Relaxed structures from a DFT study of Zr on C's site in SiC (F-43m)

They can include metastable forms and reference structures, such as a clean host or a free molecule. Learned potentials proposed many of the starting structures, and made any amorphous part.

A periodic cell (C35Si36Zr, charge +4), relaxed in r2SCAN with forces of up to 0.36 eV/Å left:
72
Lattice="0 -4.3567 8.7134 8.7134 0 4.3567 -4.3567 8.7134 0" pbc="T T T"
C -1.203 3.364 1.041
Zr 1.841 1.607 1.847
Si -0.437 2.274 2.244
Si -2.258 4.417 2.17
Si 0.095 6.468 2.18
Si 2.653 -0.607 2.656
C 1.068 3.213 3.221
C 1.059 -1.092 3.298
C 3.358 1.042 3.347
C -1.199 1.064 3.341
C 3.262 5.437 3.254
C -1.097 5.46 3.258
C 1.114 7.616 3.264
Si 6.501 2.198 4.329
Si -0.028 0.028 4.387
Si 4.466 -0.031 4.447
Si -0.017 4.352 4.364
Si 4.346 4.366 4.35
Si 2.207 6.532 4.354
Si 2.193 2.178 4.469
Si -2.18 6.466 4.455
C 1.069 1.114 5.437
C -1.103 3.259 5.429
C 1.125 5.425 5.398
C 5.408 5.484 5.433
C 3.278 -1.094 5.452
C 5.473 1.113 5.472
C 3.281 3.278 5.452
C -3.302 5.43 5.465
C 3.275 7.666 5.453
Si -0.053 -2.158 6.494
Si 6.515 -0.018 6.55
Si 2.178 0.056 6.493
Si -0.019 2.197 6.54
Si 4.364 2.189 6.549
Si -2.188 4.327 6.513
Si 2.185 4.364 6.534
Si 0.057 6.513 6.489
Si 4.33 6.545 6.515
C 1.033 -1.01 7.51
C -1.021 5.4 7.519
C 5.43 -1.106 7.615
C -1.115 1.112 7.611
C 3.263 1.091 7.612
C -3.274 3.303 7.638
C 1.091 3.269 7.611
C 5.432 3.288 7.628
C 3.263 5.46 7.613
Si 2.251 -2.087 8.282
Si -0.018 -4.265 8.701
Si 6.54 -2.17 8.691
Si -0.033 0.024 8.675
Si 4.355 0.002 8.68
Si -2.212 2.183 8.701
Si 2.19 2.195 8.689
Si 0.04 4.366 8.691
Si 4.329 4.362 8.706
Si 6.462 2.188 8.755
C 5.469 -3.276 9.782
C 3.233 -1.163 9.764
C 7.594 -1.07 9.781
C 1.1 1.068 9.757
C 5.389 1.08 9.823
C -1.058 3.255 9.777
C 3.259 3.269 9.799
Si 4.48 -2.197 10.885
Si 2.174 0.048 10.86
Si 6.517 0.02 10.879
Si 4.337 2.193 10.891
Si 2.197 4.361 10.88
C 7.597 -3.223 11.964
C 5.429 -1.068 11.971

A periodic cell (C35Si36Zr, charge +3, atomic moments summing to 0.6 μB), relaxed in r2SCAN with forces of up to 0.14 eV/Å left:
72
Lattice="0 -4.3567 8.7134 8.7134 0 4.3567 -4.3567 8.7134 0" pbc="T T T"
C -1.208 3.362 1.041
Zr 1.826 1.735 1.83
Si -2.251 4.418 2.183
Si 0.073 6.477 2.186
Si -0.455 2.279 2.261
Si 2.487 -0.504 2.491
C 1.062 3.253 3.249
C 1.047 -1.16 3.347
C 3.326 1.047 3.313
C -1.206 1.059 3.349
C -1.095 5.449 3.267
C 3.271 5.45 3.265
C 1.117 7.613 3.266
Si 6.501 2.188 4.33
Si -0.028 0.009 4.379
Si 4.425 -0.038 4.405
Si -0.022 4.363 4.371
Si 4.349 4.365 4.352
Si -2.182 6.473 4.436
Si 2.21 6.545 4.358
Si 2.183 2.186 4.455
C 1.07 1.108 5.428
C -1.099 3.257 5.436
C 3.28 3.275 5.449
C 1.128 5.431 5.402
C 5.409 5.479 5.439
C 3.277 -1.099 5.451
C 5.457 1.099 5.455
C -3.288 5.419 5.474
C 3.281 7.661 5.461
Si -0.043 -2.171 6.5
Si 6.51 -0.018 6.541
Si 2.187 0.051 6.484
Si -0.015 2.187 6.537
Si 4.366 2.186 6.541
Si -2.186 4.324 6.523
Si 2.183 4.358 6.533
Si 0.058 6.52 6.485
Si 4.323 6.535 6.529
C 1.04 -1.009 7.507
C -1.005 5.397 7.519
C 5.435 -1.104 7.616
C -1.107 1.095 7.608
C 3.267 1.095 7.608
C 1.095 3.259 7.609
C 5.431 3.282 7.63
C 3.257 5.445 7.62
C -3.264 3.294 7.652
Si 2.279 -2.075 8.267
Si 0.019 -4.259 8.742
Si 6.537 -2.178 8.693
Si -0.021 0.02 8.685
Si 4.366 0.012 8.677
Si -2.198 2.169 8.699
Si 2.192 2.189 8.696
Si 0.038 4.348 8.695
Si 4.336 4.357 8.716
Si 6.465 2.188 8.761
C 5.469 -3.286 9.786
C 3.267 -1.125 9.756
C 7.594 -1.083 9.786
C 1.105 1.068 9.768
C 5.395 1.084 9.83
C -1.013 3.19 9.767
C 3.263 3.265 9.806
Si 4.471 -2.193 10.875
Si 6.521 0.01 10.88
Si 2.186 0.076 10.87
Si 4.348 2.2 10.905
Si 2.201 4.354 10.894
C 7.612 -3.234 11.979
C 5.429 -1.074 11.972

A periodic cell (C71Si72Zr, charge +3, atomic moments summing to 0.6 μB), relaxed in r2SCAN:
144
Lattice="-8.7134 -6.535 6.535 -8.7134 -6.535 -6.535 8.7134 -6.535 6.535" pbc="T T T"
C -9.776 -7.593 -5.422
Si -6.251 -7.034 -4.069
C -7.659 -7.706 -3.182
C -5.395 -5.491 -3.211
Si -10.889 -8.717 -2.184
Si -6.527 -8.791 -2.093
Si -4.293 -6.582 -2.11
C -11.973 -9.812 -1.098
C -7.636 -9.839 -1.056
C -3.285 -9.803 -1.101
C -9.811 -7.639 -1.075
C -5.446 -7.639 -1.068
C -3.251 -5.439 -1.073
Si -8.716 -13.07 0.004
Si 0.041 -12.977 0.041
Si -10.871 -10.89 -0.01
Si -6.535 -10.915 0.018
Si -2.222 -10.894 -0.027
Si -8.716 -8.725 0.016
Si -4.357 -8.729 0.017
Si -6.533 -6.552 0.029
Si -2.168 -6.535 0.01
Si -4.339 -4.355 0.022
Si -2.157 -2.162 0.004
C -11.956 -11.997 1.08
C -7.63 -11.984 1.092
C -3.271 -11.986 1.092
C -9.806 -9.807 1.098
C -5.446 -9.817 1.092
C -1.201 -9.724 1.051
C -7.623 -7.638 1.096
C -3.293 -7.601 1.083
C 1.076 -7.62 1.079
C -5.45 -5.439 1.09
C -1.076 -5.446 1.082
C -3.25 -3.257 1.089
C 1.093 -3.268 1.095
Zr 1.841 -11.302 1.845
Si -10.867 -13.083 2.186
Si -6.536 -13.059 2.167
Si -2.219 -13.101 2.186
Si -12.937 -10.901 2.186
Si -8.71 -10.891 2.186
Si -4.364 -10.899 2.183
Si -10.875 -8.707 2.185
Si -6.535 -8.731 2.177
Si -2.244 -8.659 2.192
Si 2.17 -8.618 2.176
Si -8.71 -6.547 2.179
Si -4.366 -6.526 2.173
Si -0.01 -6.525 2.183
Si -2.161 -4.357 2.162
Si 2.17 -4.367 2.184
Si -0.016 -2.204 2.175
Si -0.448 -10.817 2.269
C -7.632 -14.135 3.238
C -5.442 -7.64 3.25
C -3.237 -5.452 3.233
C -11.964 -14.174 3.273
C -3.285 -14.176 3.275
C -9.803 -11.979 3.272
C -5.448 -11.985 3.267
C -11.962 -9.796 3.288
C -7.625 -9.799 3.277
C -3.279 -9.803 3.277
C 1.06 -9.824 3.281
C -9.795 -7.621 3.278
C -1.095 -7.625 3.265
C 3.273 -7.627 3.28
C 1.086 -5.453 3.272
C -1.089 -3.276 3.27
C 3.267 -3.278 3.275
C -1.208 -12.025 3.366
Si -6.53 -15.193 4.29
Si -6.53 -6.566 4.314
Si -4.294 -4.349 4.286
Si -10.881 -15.265 4.362
Si -8.71 -13.065 4.351
Si -4.366 -13.07 4.355
Si -0.023 -13.08 4.402
Si -10.865 -10.89 4.376
Si -6.537 -10.896 4.351
Si -2.252 -10.889 4.426
Si -8.704 -8.7 4.372
Si -4.37 -8.717 4.359
Si -0.039 -8.7 4.384
Si 4.369 -8.71 4.371
Si -2.176 -6.531 4.354
Si 2.169 -6.532 4.369
Si -0.003 -4.369 4.36
Si 4.356 -4.376 4.362
Si 2.18 -10.901 4.494
C -7.666 -16.26 5.335
C -5.352 -5.488 5.327
C -9.805 -14.157 5.44
C -5.455 -14.161 5.441
C -7.623 -11.982 5.442
C -5.45 -9.812 5.446
C -3.261 -7.634 5.439
C 1.084 -7.634 5.444
C -1.089 -5.453 5.444
C 3.265 -5.456 5.449
C -9.799 -18.488 5.45
C -3.305 -11.997 5.48
C 1.076 -11.999 5.476
C -9.788 -9.792 5.457
C -1.1 -9.815 5.457
C 3.282 -9.795 5.466
C -7.602 -7.593 5.472
C 5.455 -7.621 5.452
Si -6.453 -17.356 6.09
Si -8.729 -15.231 6.521
Si -4.335 -15.235 6.499
Si -6.537 -13.06 6.525
Si -2.188 -13.079 6.545
Si -8.704 -10.895 6.532
Si -4.38 -10.905 6.548
Si -6.542 -8.739 6.519
Si -2.178 -8.717 6.541
Si -4.318 -6.542 6.516
Si 4.354 -6.541 6.536
Si -0.016 -10.894 6.561
Si 2.171 -8.705 6.551
C -5.44 -16.36 7.6
C -3.276 -14.175 7.633
C -5.459 -11.99 7.638
C -1.09 -12.001 7.629
C -3.247 -9.841 7.615
C 1.085 -9.804 7.625
C -5.366 -7.706 7.592
C -1.091 -7.628 7.621
C 3.266 -7.623 7.622
Si -4.353 -13.068 8.714
Si -2.172 -10.917 8.712
Si 2.174 -10.89 8.708
Si -4.279 -8.791 8.73
Si -0.003 -8.711 8.705
Si 4.356 -8.714 8.703
C -3.266 -11.991 9.807
C 1.09 -11.984 9.798
C -1.101 -9.803 9.781
C 3.27 -9.801 9.789
Si -0.029 -10.892 10.847
Si -2.169 -13.071 10.9
